Benchmark for TlUF5 (P21/c)

### Volume
| source | value | notes |
|---|---|---|
| r2SCAN+U | 16.42 Å³/atom | calculated |
| measured | 16.48 Å³/atom | diffraction |